DFT results

Q: What does PET-OMat-S (machine-learned potential) give for HfCrN (Cmmm) (strained +3.38% in shear between [100] and [001])?
A: The energy difference ΔE with respect to the unstrained lattice is 3.981 meV per atom and the shear component of the stress tensor is 3.034 GPa.

Task: estimate the DFT (r2SCAN) result for K2MgFeF6 (Cmmm).
Answer: magnetic moment 0.40 μB per atom

Task: estimate the DFT (LDA) result for GeBi2Sb2Te7 (P3m1) (remark: doubtful: the gap is so narrow that the bands may be inverted).
Answer: hole effective mass mh* harmonically averaged over directions 0.052 m_e

Q: What does PBEsol+D3(BJ) give for BiTeCl (P63mc)?
A: The calculated Eg is 0.97 eV.
Experiment gives it a band gap of 0.7 eV (polar hexagonal layered, optical spectroscopy).

Task: estimate the DFT (PBEsol) result for Sc3Al2N5 (I4/mmm).
Answer: mass density 4.210 g/cm^3, mean NN distance 2.111 Å, a-axis length 3.076 Å, c lattice constant 21.59 Å and average Al-site bond length (6 nearest neighbors) 2.153 Å

Q: What does LAK give for Ga (Cmce) (-0.5% biaxial strain parallel to (100))?
A: The DOS near EF (about ±0.2 eV) is 0.192 states/eV per atom and the average Fermi velocity is 8.346 10⁵ m/s.

Task: estimate the DFT (PBEsol) result for La3BiAl2O9 (P4/mmm) (remark: doubtful).
Answer: DOS near EF (about ±0.4 eV) 0.270 states/eV per atom

Task: estimate the SevenNet-l3i5 (machine-learned potential) result for SnZrO3 (Pm-3m) (starting from the Pm-3m structure).
Answer: formation enthalpy -2.26 eV per atom

Task: estimate the DFT (PBEsol) result for In3GaAsSb3 (Pmm2).
Answer: longest Sb bond length in the first coordination shell 2.799 Å

Q: What does GFN1-xTB (tight binding) give for SnSi5Ge6 (Pmm2) (remark: without LO-TO splitting)?
A: The highest-frequency Γ mode without LO–TO splitting is 346 cm-1.

Task: estimate the hybrid DFT (HSE06) result for a two-dimensional structure of FeBi2Se4 (biaxial in-plane strain ε = +1.5%) (remark: doubtful: this k-mesh is coarse for a metal).
Answer: work function φ 4.96 eV

Q: What does DFT (PBE) give for a sheet of GeCrTe3?
A: The maximum atom-resolved spin moment is 2.854 μB.